[DFT-PBEsol] zinc-blende AlAs (F-43m, cubic), at 2 GPa (remark: without LO-TO splitting): highest zone-center phonon = 364 cm⁻¹; vs expt.: AlAs (zinc blende, F-43m) at ambient pressure: highest zone-centre phonon = 363 cm⁻¹ (Raman)
[SevenNet-0+D3(BJ) (machine-learned potential)] Ge3N4 (I-43d, cubic) (remark: without LO-TO splitting): highest zone-center phonon = 787 cm⁻¹; vs expt.: Ge3N4 (Fd-3m): highest zone-centre phonon = 854 cm⁻¹ (polycrystal, Raman)
[DFT-PBE] wurtzite InN (P63mc, hexagonal), +2.4% biaxial strain in the (0001) plane (remark: without LO-TO splitting): highest zone-center phonon = 519 cm⁻¹; vs expt.: InN (F-43m): highest zone-centre phonon = 457 cm⁻¹ (film, Raman scattering)
[DFT-PBEsol] Th2N2Se (I4/mmm, tetragonal) (remark: without LO-TO splitting): highest zone-center phonon = 569 cm⁻¹
[PET-OMat-S (machine-learned potential)] K3Mo2O7I (P63/mmc) (remark: without LO-TO splitting): highest zone-center phonon = 883 cm⁻¹
[PET-OMat-S (machine-learned potential)] Pb2SnS3 (P-3m1, trigonal) (remark: without LO-TO splitting): highest zone-center phonon = 223 cm⁻¹
[SevenNet-0 (machine-learned potential)] PbCaHf2O6 (Pmm2, orthorhombic) (remark: without LO-TO splitting): highest zone-center phonon = 789 cm⁻¹
[GFN1-xTB (tight binding)] SnSi3 (P3m1) (remark: without LO-TO splitting): highest zone-center phonon = 448 cm⁻¹
[PBE+D3(BJ)] ordered Ge0.5Sn0.5S2, ultrathin sheet, on the lattice of GeSnSe4 (remark: without LO-TO splitting): highest zone-center phonon = 344 cm⁻¹
[PET-OMat-S (machine-learned potential)] Li2VSe2 (P-4m2, tetragonal) (remark: without LO-TO splitting): highest zone-center phonon = 366 cm⁻¹
[PET-OMat-S (machine-learned potential)] ordered W0.5Mo0.5Te2, ultrathin sheet (remark: without LO-TO splitting): highest zone-center phonon = 281 cm⁻¹
[PET-OMat-S (machine-learned potential)] half-Heusler ThPtSn (remark: without LO-TO splitting): highest zone-center phonon = 134 cm⁻¹